{"formula": "cubic barium titanate", "sg": "No. 221", "expt.": "volume = 12.87 Å³/atom (diffraction)", "xc": "DFT-PBEsol", "volume [Å³/atom]": 13}
{"formula": "InGaN₂", "sg": "No. 166", "case": "under biaxial strain of -3.6% in the (0001) plane", "xc": "PET-MAD-S 1.6 (machine-learned potential)", "volume [Å³/atom]": 10}